DFT results

- HfAgGe (space group P-6m2): r2SCAN atomic volume 17.8 A^3/atom
- T′-phase La₂CuO₄, ε_biax = +1% in the (110) plane: LDA atomic volume 14.0 A^3/atom; vs experiment: unstrained La2CuO4 (Cmce): volume 13.58 Å³/atom (diffraction)